Compound & Space group & Case & Theory & Remark & Calculated lowest direct bandgap [eV] & measured \\
\hline
VNbO₅ & Cm, monoclinic & biaxially strained by +1.6% in the (001) plane, cell otherwise fixed & rSCAN & - & 2.045 & - \\
Zr3SiO8 & P-43m & +3.6% uniaxial strain along [110] & PBE & - & 3.677 & - \\
Li6MgF8 & Fm-3m & +2% biaxial strain in the (110) plane & PBEsol+D3 & - & 8.091 & - \\
K₂Te & Fm-3m, cubic & - & GW (G0W0@LDA) & - & 3.581 & - \\
AlN & - & +3.6% [11-20] uniaxial strain, lateral dimensions fixed & HSE06@PBE & - & 4.950 & unstrained AlN (adamantine, P63mc): band gap 6.2 eV (300 K) \\
RbMgBi & P4/nmm & - & PBE0 & - & 1.567 & - \\
Cd₃MgS₂Se₂ & P3m1, trigonal & keeping the MgZn₃S₂Se₂ lattice & PBEsol & - & 1.198 & - \\
ordered Ge₀.₅Si₂.₅N₄ & R-3m, rhombohedral & (0001) in-plane biaxial strain of +2.4% & HSE06@PBE & - & 3.254 & - \\
W₂ZnCdO₈ & P2, monoclinic & biaxially strained by +1.6% in the (100) plane, cell otherwise fixed & PBE0 & - & 5.043 & - \\
TiZrBa₂O₆ & P4mm, tetragonal & - & PBEsol & - & 2.376 & - \\
MgCdPI & P3m1 & +1% biaxial strain in the (0001) plane & HSE06 & - & 1.164 & - \\
AlGaNP & Pmc2₁, orthorhombic & biaxially strained by +1.5% in the (001) plane, cell otherwise fixed & PBEsol & doubtful: the gap is so narrow that the bands may be crossed or inverted & 0.217 & - \\
K2TiMoO6 & Amm2 & - & HSE06 & - & 2.545 & - \\
Sc2CS & R3m & on the lattice of In2CS & PBE & - & 0.915 & - \\
ordered Ga₀.₅Sc₀.₅N & P3m1, trigonal & - & SCAN & - & 2.587 & - \\
Ge₃As₄ & I-43d, cubic & biaxially strained by +1.6% in the (001) plane, cell otherwise fixed & HSEsol & - & 0.275 & - \\
rhombohedral TiBaO₃ & - & (0001) in-plane biaxial strain of +1% & GLLB-SC & - & 4.716 & unstrained TiBaO3 (tetragonal, P4mm): smallest direct gap 3.05 eV (single crystal, 298 K, from k^2 extrapolation, optical absorption edge) \\
Ga₃Sb₂P₅ & R3m, rhombohedral & - & HSE03 & - & 0.708 & - \\
ordered Sn₀.₂₅Si₀.₇₅ & P-3m1, trigonal & (10-10) in-plane biaxial strain of -0.5% & PBE0 & - & 1.225 & - \\
Ga₃NPAs & Imm2, orthorhombic & - & r2SCAN & - & 0.178 & - \\
ordered Cs₀.₂₅Rb₀.₇₅H & Pm-3m, cubic & +1.5% uniaxial deformation along [110] & HSE06@PBE & - & 3.358 & - \\
Ti₃ZnLa₂O₁₀ & I-4m2, tetragonal & (110) in-plane biaxial strain of -0.8% & PBE & - & 2.257 & - \\
HfTi2SiO8 & Pm & - & GW (G0W0@PBE) & - & 3.519 & - \\
SnSi4C5 & Imm2 & +1% biaxial strain in the (001) plane & LDA & - & 0.974 & - \\
Al₄GaInN₆ & Cm, monoclinic & (100) in-plane biaxial strain of +0.8% & HSE06@PBE & - & 3.687 & - \\
zinc-blende GaN & - & (001) in-plane biaxial strain of +1% & PBEsol & - & 1.583 & unstrained GaN (zincblende, F-43m): band gap 3.3 eV (0 K, direct) \\
ScLuSi₂O₇ & C2, monoclinic & - & HSEsol & - & 6.647 & - \\
NaBiF2Br2 & P4mm & - & PBE+D3 & - & 1.663 & - \\
ordered Ga₀.₂₅Al₀.₇₅N & Cm, monoclinic & - & PW91 & - & 3.518 & Ga0.25Al0.75N (alloy, wurtzite, P63mc): band gap 5.25 eV (film, 300 K, deep-UV photoluminescence) \\
4H-ZnSe & - & - & GLLB-SC & - & 2.374 & ZnSe (zincblende, F-43m): band gap 2.67 eV \\
Cd₆Te₅Se & P31m, trigonal & (0001) in-plane biaxial strain of +1.6% & HSE06@PBE & - & 1.175 & - \\
Ba₂PCl & R-3m, rhombohedral & -1.6% uniaxial deformation along [11-20] & PBEsol & - & 0.963 & - \\